Simulation summary

When the (11-20) facet of MgGeN2 in No. 156 (4.8-Å-thick slab) is calculated with HSE06@PBE, the EA is 4.06 eV.
When Sn2Si3Ge5 in No. 119 is calculated with PBE, the calculated energy gap between occupied and unoccupied states is 0.000 eV.
When the (11-20) facet of In3Ga2P3As2 in No. 160 (8.2-Å-thick slab) is calculated with PBE+D3, the ionisation energy is 5.17 eV.
We ran LDA on AlBP2 in No. 115 (remark: doubtful: it includes the strain energy of another functional's geometry) and found that its mixing energy relative to AlP and BP in the F-43m structure is 264.3 meV atom⁻¹.
We ran PET-MAD-S 1.6 (machine-learned potential) on Te substituting for As (next to 1 Al and 3 Ga) in Ga2AlAs3 in Imm2 (under +0.75% of biaxial strain in the (001) plane, 1 in 15) and found that its substitution energy is 0.27 eV.
We ran PBEsol on a Ta_{Mo} center in a sheet of SnMoS4 (with 25% tantalum) and found that its density of states N(E) averaged over approximately EF ± 0.4 eV is 0.400 states/eV per atom.
Experimentally, the (110) surface of ZnTe (F-43m) has an ionisation energy of 5.76 eV ((110) face). When the (110) facet of zinc blende ZnTe (10.7-Å-thick slab) is calculated with HSE06, the ionisation energy is 5.65 eV.
We ran PBEsol on the (100) facet of Ni2GeSi in No. 4 (9.2-Å-thick slab) and found that its density of states N(E) averaged over approximately EF ± 0.2 eV is 0.373 states/eV per atom.
We ran WC on the (111) facet of awaruite (Ni3Fe) (4.1-Å-thick slab) and found that its density of states N(E) averaged over approximately EF ± 0.2 eV is 1.232 states/eV per atom, its electron spin polarization in an energy window around EF is -66.70 % and its largest local spin magnetic moment μ_spin is 2.918 μB.
When Cd3HgTe4 in No. 8 is calculated with PBEsol, the volume is 34.5 Å3/atom.
When a free-standing 2D crystal of AuAlSe2 in No. 31 (4 layers thick) is calculated with HSE06@PBE, the EA is 4.10 eV.
We ran optB88-vdW on the (100) facet of t-HfO2 (5.3-Å-thick slab) and found that its ionisation energy is 5.16 eV.